Simulation summary

| crystal | symmetry | system | theory | remark | result | measured |
|---|---|---|---|---|---|---|
| CoMo₂B₂ | Immm | (112) face | r²SCAN | - | ΔE_O* (r2SCAN) -1.41 eV; ΔE_N* (r2SCAN) -1.28 eV; r2SCAN adsorption energy of N relative to that of O 0.132 eV | - |
| RuMgSb | P4/nmm | - | r²SCAN+rVV10 | - | bulk modulus K 100 GPa | - |
| CoTa₅ | C2/m | (001) face | r²SCAN | - | surface energy σ 2.74 J m⁻² | - |
| V₈Y₇PrO₃₂ | I4̄ | - | r²SCAN | - | modulus of rigidity (G) 63 GPa; Young's modulus (Y) 166 GPa | - |
| TlAsO2 | Cc | - | r²SCAN | - | ΔH_f -1.15 eV/atom | - |
| AgCuCa₃ | Pmc2₁ | (100) face | r²SCAN+rVV10 | - | surface energy σ 0.76 J m⁻² | - |
| ZnMoN2 | P63mc | interstitial Fe | r²SCAN | - | binding energy of a single interstitial Fe atom -4.26 eV; volume change on inserting one Fe atom 12.9 Å^3; ΔM_tot of the cell on adding one Fe atom 2.02 μ_B | - |
| AgCaAsO₄ | Cmcm | - | r²SCAN | - | average volume per atom 13.9 A^3/atom | - |
| LaNiSb | P63/mmc | - | vdW-DF-cx | - | volumetric mass density 7.67 g/cm³; energy relative to competing phases -27 meV/atom; electronic DOS g(E_F) 0.35 per eV per atom | - |
| CaHf(BO3)2 | R-3 | - | LDA | - | average volume per atom 10.8 A^3/atom | - |
| NdRbS₂ | R3̄m | - | r²SCAN+rVV10 | - | average volume per atom 29.1 A^3/atom | volume 29.06 Å³/atom (293 K, diffraction) |
| SmZnPO | R-3m | - | r²SCAN+rVV10 | - | average volume per atom 17.1 A^3/atom | - |
| D022 titanium trialuminide | - | Ni interstitial (Niᵢ) | r²SCAN | - | binding energy of a single interstitial Ni atom -0.23 eV; volume change on inserting one Ni atom 14.5 Å^3; ΔM_tot of the cell on adding one Ni atom 0.00 μ_B | - |
| Pt₂LiTe₃ | P3̄m1 | (0001) face | RPBE | - | RPBE-calculated oxygen adsorption energy ΔE_O* 1.707 eV; OOH adsorption energy (RPBE) 4.05 eV; ΔE(*O) − ΔE(*OOH) (GGA-RPBE) -2.34 eV | - |
| Pd3Tl2Se2 | R-3m | (0001) surface | r²SCAN | - | ΔE_H* (r2SCAN) 0.02 eV; ΔE_S* (r2SCAN) -0.056 eV; r2SCAN adsorption energy of H relative to that of S 0.07 eV | - |
| Ga₂Be₃Nb₃ | Cmcm | (010) face | r²SCAN | on (010), nearest to Be | r2SCAN E_act for H₂O_ads dissociation 0.08 eV; E_TS(H₂O dissociation, r²SCAN) -0.744 eV | - |
| NaInW2O8 | P2/c | - | r²SCAN+rVV10 | - | m*_DOS,e 10.69 m_e; hole density-of-states effective mass 7.14 m_e; smallest splitting between the lowest and next conduction bands near the conduction band minimum 0.03 eV; minimum directional electron effective mass 3.60 m_e; energy of the lowest opposite-spin conduction state above the conduction band minimum 0.00 eV; energy separation to the next conduction band at the CBM 0.26 eV | - |
| CsDyBeTe3 | Cmcm | (110) surface | r²SCAN | - | surface energy σ 0.28 J m⁻² | - |
| NbGaGe | Fdd2 | (110) surface | r²SCAN | on (110), next to Nb | r2SCAN E_act for H₂_ads dissociation 0.24 eV; E_TS(H₂ dissociation, r²SCAN) -0.21 eV | - |
| MoGdO₅ | P2₁/c | - | HSE | - | computed bandgap 3.76 eV | - |
| PbZn16Ti7O32 | C2/m | - | r²SCANh | - | magnetic moment 0.00 Bohr magnetons per atom | - |
| Zr₇LaSr₈O₂₄ | P1̄ | (021) face | r²SCAN | - | surface energy σ 1.10 J m⁻² | - |
| InY₅Se₄ | I4/m | - | r²SCAN+rVV10 | - | magnetic moment 0.00 Bohr magnetons per atom | - |
| Ta₂SrKO₆ | P4/mmm | (001) face | GGA-PBEsol | - | surface energy σ 1.20 J m⁻² | - |